CuMn2BiSe4 (space group Cm) by GGA-PBEsol → direction-averaged hole mass mh (harmonic mean) 1.237 m0, largest single-site spin moment (m_max) 3.873 μB
Sc₃InGa₂N₆ (space group Cm), -0.75% biaxial strain in the (001) plane by GGA-PBEsol (remark: doubtful) → direction-averaged hole mass mh (harmonic mean) 0.672 m0
YIn₂N₃ (space group P-3m1) by WC → direction-averaged hole mass mh (harmonic mean) 0.614 m0, shear modulus (VRH average) 97.51 GPa, Hill-averaged Young's modulus 246.2 GPa, c11 324.7 GPa, c12 105.6 GPa
NaLaSn₂O₆ (space group Fm-3m) by mBJ (remark: doubtful) → direction-averaged hole mass mh (harmonic mean) 1.317 m0
BiFe₂AlO₆ (space group R3) by LDA → direction-averaged hole mass mh (harmonic mean) 1.423 m0, largest single-site spin moment (m_max) 3.882 μB
CdI2-type HfSe₂, +3.6% shear strain between [11-20] and [0001] by r2SCAN+rVV10 → direction-averaged hole mass mh (harmonic mean) 0.348 m0
GeC₄Si₃ (space group P3m1) by revPBE → direction-averaged hole mass mh (harmonic mean) 0.614 m0
InCu₇O₄ (space group C2/m) by GGA-PBEsol (remark: doubtful: the gap is so narrow that the bands may be inverted) → direction-averaged hole mass mh (harmonic mean) 1.393 m0
KCrAs₂S₇ (space group C2), +2.4% biaxial strain in the (001) plane, other dimensions held by GGA-PBEsol (remark: doubtful) → direction-averaged hole mass mh (harmonic mean) 2.821 m0
KAgH2O2 (space group Pm) by GGA-PBEsol (remark: doubtful) → direction-averaged hole mass mh (harmonic mean) 2.733 m0
α-quartz SiO₂, +1.5% biaxial strain in the (0001) plane, other dimensions held by PBE+D3(BJ) (remark: doubtful) → direction-averaged hole mass mh (harmonic mean) 3.026 m0
ScInN₂ (space group R-3m) by r²SCAN → direction-averaged hole mass mh (harmonic mean) 0.422 m0
rutile TiO₂, -2.4% uniaxial strain along [001], other dimensions held by GFN1-xTB (tight binding) → direction-averaged hole mass mh (harmonic mean) 0.893 m0, E_strained − E_unstrained 5.820 meV atom⁻¹, tension-positive uniaxial stress -8.700 GPa [measured: unstrained TiO2 (anatase, I41/amd): hole mass 0.8 m_e]
SnGeO₃ (space group Amm2) by LDA → direction-averaged hole mass mh (harmonic mean) 1.450 m0
3R-MoS2 (space group R3m), +0.75% shear strain between [0001] and [11-20] by GFN1-xTB (tight binding) (remark: doubtful: it relaxed to a cell whose proportions differ from the given one's by over 8%) → direction-averaged hole mass mh (harmonic mean) 0.991 m0, E_strained − E_unstrained 0.031 meV atom⁻¹, τ_shear 0.070 GPa [measured: unstrained MoS2 (2H, P63/mmc): hole mass 0.8 m_e (in the basal plane, 20 K, ARPES)]
ZnCdSSe (space group Pm), +2% uniaxial strain along [010] by r²SCAN → direction-averaged hole mass mh (harmonic mean) 0.348 m0, E_strained − E_unstrained 1.828 meV atom⁻¹, tension-positive uniaxial stress 1.287 GPa
gamma-Ca₂SiO₄, -4.5% biaxial strain in the (001) plane by r²SCAN → direction-averaged hole mass mh (harmonic mean) 3.292 m0, E_strained − E_unstrained 32.19 meV atom⁻¹, avg. in-plane stress (+ = tension) -8.484 GPa
MgZnGe₂O₆ (space group R3) by GGA-PBE → direction-averaged hole mass mh (harmonic mean) 2.130 m0
HfZr3SSe7 (space group P3m1) by GLLB-SC → direction-averaged hole mass mh (harmonic mean) 0.351 m0
Li2NbBiO6 (space group R3) by GGA-PBE → direction-averaged hole mass mh (harmonic mean) 2.219 m0
Pb2HfZrO6 (space group R3m), at 3 GPa by GGA-PBE → direction-averaged hole mass mh (harmonic mean) 0.837 m0
Li8SnO6 (space group P63cm) by PBE+U → direction-averaged hole mass mh (harmonic mean) 2.017 m0
SnO₂ (space group P3₂21) by r²SCAN (remark: doubtful) → direction-averaged hole mass mh (harmonic mean) 3.785 m0
GaAlO₃ (space group Cm) by GGA-PBE → direction-averaged hole mass mh (harmonic mean) 3.617 m0
WMoSe₂Te₂ (space group Cm) by rev-vdW-DF2 → direction-averaged hole mass mh (harmonic mean) 1.491 m0
SnMgSeTe (space group P3m1) by GGA-PBE → direction-averaged hole mass mh (harmonic mean) 0.215 m0
Sn₂GeSiO₈ (space group I-4) by GGA-PBE (remark: doubtful) → direction-averaged hole mass mh (harmonic mean) 8.751 m0
2H-WSe₂ by rev-vdW-DF2 → direction-averaged hole mass mh (harmonic mean) 0.869 m0, shear modulus (VRH average) 35.67 GPa, Hill-averaged Young's modulus 86.53 GPa, c11 189.1 GPa, c12 38.63 GPa [measured: WSe2 (P63/mmc): Young's modulus 258.6 GPa (monolayer); WSe2 (single layer, P63/mmc): hole mass 0.54 m_e (monolayer, film, ARPES)]
ScInO₃ (space group R3c), +1.5% biaxial strain in the (10-10) plane, other dimensions held by GGA-PBEsol → direction-averaged hole mass mh (harmonic mean) 1.745 m0, E_strained − E_unstrained 5.780 meV atom⁻¹, avg. in-plane stress (+ = tension) 5.364 GPa
Ag₂YInSe₄ (space group I-4) by r²SCAN (remark: doubtful) → direction-averaged hole mass mh (harmonic mean) 1.952 m0
Li₃VTe₃S (space group R3m) by GGA-PBE → direction-averaged hole mass mh (harmonic mean) 0.971 m0, shear modulus (VRH average) 3.69 GPa, Hill-averaged Young's modulus 9.64 GPa, c11 11.93 GPa, c12 4.40 GPa
SiBr4 (space group P21/c) by PBEsol+D3(BJ) → direction-averaged hole mass mh (harmonic mean) 2.631 m0